{"compound": "monoclinic Nb4AlSiC2", "space_group": "Pm", "system": "at 20 GPa", "method": "PBE", "density of states within about 0.2 eV of the Fermi level [states/eV per atom]": 0.385}
{"compound": "trigonal TaMoN2", "space_group": "P-3m1", "method": "LAK", "density of states within about 0.2 eV of the Fermi level [states/eV per atom]": 0.387, "mean Fermi velocity [10⁵ m/s]": 6.272}
{"compound": "tetragonal Zr2PtNi", "space_group": "P4/mmm", "method": "r2SCAN", "density of states within about 0.2 eV of the Fermi level [states/eV per atom]": 1.038, "mean Fermi velocity [10⁵ m/s]": 4.213}
{"compound": "Ni3Al2", "space_group": "P4/mmm", "method": "PBE", "density of states within about 0.2 eV of the Fermi level [states/eV per atom]": 0.643, "spin polarisation near the Fermi level [%]": -11.03, "largest spin moment on one atom [μB]": 0.210}
{"compound": "C15 TiCo2", "method": "PBE", "density of states within about 0.2 eV of the Fermi level [states/eV per atom]": 1.316, "largest spin moment on one atom [μB]": 0.874}
{"compound": "delta-hafnium(III) nitride", "method": "PBEsol", "density of states within about 0.2 eV of the Fermi level [states/eV per atom]": 0.311, "mean Fermi velocity [10⁵ m/s]": 10.75, "Drude plasma energy (mean over directions) [eV]": 9.170, "resistivity times mean free path, ρλ (mean over directions) [10⁻¹⁶ Ω m²]": 6.606, "measured": "HfN (Fm-3m): plasma energy = 8.01 eV (film, 295 K, Drude-Lorentz fit to published optical spectra)"}
{"compound": "rhombohedral AgCu2Al", "space_group": "R-3m", "system": "at 4.5 GPa", "method": "PBEsol", "density of states within about 0.2 eV of the Fermi level [states/eV per atom]": 0.258}
{"compound": "trigonal cobalt digermanide", "space_group": "P-3m1", "method": "PBE", "density of states within about 0.2 eV of the Fermi level [states/eV per atom]": 0.700, "mean Fermi velocity [10⁵ m/s]": 3.799, "spin polarisation near the Fermi level [%]": -20.55, "largest spin moment on one atom [μB]": 0.420}
{"compound": "CdO", "space_group": "P4/nmm", "method": "r2SCAN+rVV10", "remark": "doubtful", "density of states within about 0.2 eV of the Fermi level [states/eV per atom]": 0.104}
{"compound": "rhombohedral Ta5C2N3", "space_group": "R-3m", "system": "at 8 GPa", "method": "LDA", "density of states within about 0.2 eV of the Fermi level [states/eV per atom]": 0.371}
{"compound": "monoclinic Zn2Si2Se3Te3", "space_group": "Cm", "method": "RPBE+D3", "density of states within about 0.2 eV of the Fermi level [states/eV per atom]": 0.289}
{"compound": "cubic ZrFe2", "space_group": "Fd-3m", "system": "using the ZrV2 cell parameters", "method": "r2SCAN", "density of states within about 0.2 eV of the Fermi level [states/eV per atom]": 0.598, "spin polarisation near the Fermi level [%]": 13.05, "largest spin moment on one atom [μB]": 2.678, "measured": "ZrFe2 (Fd-3m): ordered moment = 2.11 μB (for Fe, leaving out a diffuse negative magnetisation, at 4.2 K, by polarised neutron diffraction, on a single crystal)"}
{"compound": "ZrWS2", "space_group": "Pmm2", "method": "RPBE", "density of states within about 0.2 eV of the Fermi level [states/eV per atom]": 0.547, "mean Fermi velocity [10⁵ m/s]": 4.600}
{"compound": "ZrSeTe", "system": "free-standing 2D crystal, uniaxial ΔL/L_0 = -2% along the in-plane direction orthogonal to a shortest lattice vector", "method": "LDA", "density of states within about 0.2 eV of the Fermi level [states/eV per atom]": 0.309, "energy relative to the unstrained cell [meV/atom]": 1.807, "uniaxial stress, positive in tension [N/m]": -0.829}
{"compound": "Ti4CN3", "space_group": "C2/m", "system": "+1.6% uniaxial strain along [100]", "method": "LDA", "density of states within about 0.2 eV of the Fermi level [states/eV per atom]": 0.348, "energy relative to the unstrained cell [meV/atom]": 3.570, "uniaxial stress, positive in tension [GPa]": 7.717}
{"compound": "orthorhombic WMo", "space_group": "Cmme", "system": "at 3 GPa", "method": "PBE", "density of states within about 0.2 eV of the Fermi level [states/eV per atom]": 0.547, "mean Fermi velocity [10⁵ m/s]": 7.437}